Simulation summary

PBE predicts that CrNbCN (#123) (remark: not the ground state) has an unscreened plasma frequency along c of 5.535 eV, a (ρλ)_avg over directions of 9.786 10⁻¹⁶ Ω m², a basal-plane ρλ of 9.388 10⁻¹⁶ Ω m² and a ρλ along the c-axis of 10.69 10⁻¹⁶ Ω m².
PBE+D4 gives Li2O (Fm-3m) a theoretical energy band gap of 5.03 eV. Measurements on it find a band gap of 8.0 eV.
r2SCAN+D3(BJ) gives Ba6GaN5 (barium gallium nitride) (#193) an enthalpy of formation of -0.67 eV per atom.
HSE06 gives AgInS2 (I-42d) (on the lattice of AgInSe2) a theoretical Eg (direct) of 0.857 eV. In the lab, unstrained AgInS2 (chalcopyrite, I-42d) shows a band gap of 1.9 eV (direct, at unspecified low temperature, electroreflectance).
PBE gives GeSi4 (#160) (ε_[11-20] = -1.5%, uniaxial) an orientationally averaged effective hole mass (harmonic average) of 0.190 mₑ.
r2SCAN gives rutile NiF2 (+1.6% biaxial strain parallel to (001)) a lattice parameter a of 4.719 Å, a c-axis lattice parameter of 3.020 Å, a volumetric mass density of 4.775 g/cm³, a mean nearest-neighbour distance of 2.007 Å, a shortest Ni–neighbor distance in the first coordination shell of 2.007 Å and an out-of-plane strain ε⊥ for the (001) orientation of -1.396 %. When unstrained NiF2 (rutile, P42/mnm) is measured, a = 4.65, c = 3.08 Å and the density is 4.82 g/cm³.
PBEsol gives TiTaSi4 (titanium tantalum silicide) (#22) a cell volume per atom of 14.1 Å³/atom.
r2SCAN predicts that defect chalcopyrite CdAl2Te4 (#82) has a theoretical Eg (direct) of 2.103 eV.
PBE predicts that Au3Ag3Bi2 intermetallic (#25) has a theoretical energy band gap of 0.00 eV.
PBEsol gives BiNbTe4 (Imma) a cell volume per atom of 32.5 Å³/atom.
PET-OMat-S (machine-learned potential) predicts that CuPtInPb intermetallic (#216) (remark: without LO-TO splitting) has a highest-frequency Γ mode without LO–TO splitting of 110 cm-1.
WC gives LiCuSi (lithium copper silicide) (#189) a density of states within about 0.2 eV of the Fermi energy of 0.328 states/eV per atom.
MACE-MPA-0 (machine-learned potential) predicts that CuFeC2O6 (R-3) has a frequency of the lowest Γ-point optical mode (negative values denote imaginary frequencies) of 97.33 cm-1.
PBEsol predicts that 2H-GaP (ε_[11-20] = +0.8%, uniaxial) has a mean strain normal to the load axis of -0.174 %.
SevenNet-0+D3(BJ) (machine-learned potential) predicts that InGaSeTe (R3m) (-3% biaxial strain in the (0001) plane) has a cell volume per atom of 28.2 Å³/atom.
r2SCAN gives Cs2AuAlI6 (cesium gold aluminum iodide) (#123) a cell volume per atom of 39.8 Å³/atom.